Calculated properties

formula & symmetry & case & measured & method & remark & result \\
\hline
As1 B3 In3 P5 & P3m1 & uniaxial strain ε = +1% along [0001] & - & GGA-PBE & - & density of states within about 0.4 eV of the Fermi energy 0.128 states/eV per atom; E$_{strain}$ 1.239 meV per atom; axial stress under uniaxial loading (tensile positive) 2.085 GPa \\
Ba2 Bi2 Zn1 & Ibam & +1.5% (010) biaxial strain & - & PBEsol+D3(BJ) & - & E$_{strain}$ 4.425 meV per atom; avg. in-plane stress (+ = tension) 1.287 GPa \\
Ta2Cr3NbC6 & Pmmm & +1.5% uniaxial strain along [010] & - & RPBE & - & net magnetization 0.53 Bohr magnetons per atom \\
Al2 Ca1 O6 Pb1 & P4/mmm & P = 1.5 GPa & - & GGA-PBE & - & density of states within about 0.2 eV of the Fermi energy 0.539 states/eV per atom \\
Ga & R$\bar{3}$m & - & Ga (Cmcm): volume 18.68 Å³/atom (257 K, diffraction) & GGA-PBEsol & - & atomic volume 21.6 Å3/atom \\
O4 Ti1 Zr1 & C2/m & - & - & GGA-PBEsol & - & effective mass of electrons 0.75 m0 \\
Cd1 F4 Sr1 & R$\bar{3}$m & - & - & GGA-PBEsol & doubtful & unit-cell edge length c 19.22 Å \\
K2 Nb1 O6 Ta1 & P4mm & +2% (001) biaxial strain & - & r²SCAN & doubtful & hole effective mass m$_h$* harmonically averaged over directions 1.504 m0 \\
chalcostibite-type CuSbSe$_2$ & - & -2.4% (010) biaxial strain & unstrained CuSbSe2 (Pnma): band gap 1.09 eV (approximate value) & PBE+D3(BJ) & - & calculated electronic band gap 0.50 eV \\
Pt3 Zn7 & Im$\bar{3}$m & - & - & r²SCAN & - & atomic volume 17.0 Å3/atom \\
Cd2 Mn1 S3 & I$\bar{4}$m2 & - & - & GGA-PBEsol & - & net magnetization 0.00 Bohr magnetons per atom \\
Co1 Cr1 O4 & Pnma & - & Co1 Cr1 O4 (phase not stated): density 4 g/cm³ (298 K) & GGA-PBEsol & - & cell length a 9.865 Å; unit cell dimension b 5.559 Å; unit-cell edge length c 4.526 Å; volumetric mass density 4.681 g/cm³; average distance from each atom to its closest neighbor 1.707 Å; minimum distance from Cr to its nearest neighbors 1.640 Å \\
β-SnTe & - & +1% (001) biaxial strain & unstrained SnTe (rock salt, Fm-3m): zone-centre TO phonon 3.2 meV, or 25.8 cm⁻¹ (4 K) & GGA-PBEsol & without LO-TO splitting & top zone-centre optical mode 26 cm-1 \\
Re1 S3 Se3 W2 & - & 2D form & - & PET-OMat-S (machine-learned potential) & - & formation energy from the elements -0.57 eV atom⁻¹ \\
hexagonal close-packed Al & - & - & Al (Fm-3m): volume 16.60 Å³/atom (diffraction) & GGA-PBE & - & atomic volume 16.6 Å3/atom \\
F2 Ti1 & Fm$\bar{3}$m & - & - & r²SCAN & - & largest single-site spin moment (m$_{max}$) 1.720 Bohr magnetons \\
Hf1 P1 Sb1 Ti1 & P$\bar{6}$m2 & P3m1 atomic arrangement with 5% mixed pairs & - & SevenNet-l3i5 (machine-learned potential) & - & atomic volume 19.5 Å3/atom \\
C1 N1 Ru1 Ta1 & P$\bar{6}$ & - & - & r²SCAN & - & volumetric mass density 11.41 g/cm³; average distance from each atom to its closest neighbor 2.044 Å; cell length a 5.165 Å; unit-cell edge length c 5.821 Å; first-shell ⟨d⟩ at the Ru site 2.115 Å \\
4H-SiC & - & -1.5% (0001) biaxial strain & unstrained SiC (R3m): volume 10.33 Å³/atom (diffraction) & CHGNet 0.3.0+D3(BJ) (machine-learned potential) & - & atomic volume 10.1 Å3/atom \\
ε-FeSi & P2$_1$3 & P = 12 GPa & FeSi (B20 (ε), P213) at ambient pressure: band gap 0.05 eV & GW (G0W0 from PBE) & doubtful: the step to a band edge, which was taken from another method's bands, may not hold here & calculated electronic band gap 0.19 eV \\
S3 Se1 Sn1 Ti1 & P3m1 & - & - & PBE+D3(BJ) & - & atomic volume 21.3 Å3/atom \\
C2 Ga1 In1 Mn6 & P4/mmm & -1.5% (001) biaxial strain & - & GGA-PBE & - & atomic volume 11.5 Å3/atom \\
Al1 Ga1 P2 & Cm & - & - & LDA & - & mean bond length between the P site and its 4 nearest neighbours 2.344 Å \\
Co2 Cu3 K8 O10 & Cm & - & - & PBE+U & - & net magnetization 0.22 Bohr magnetons per atom \\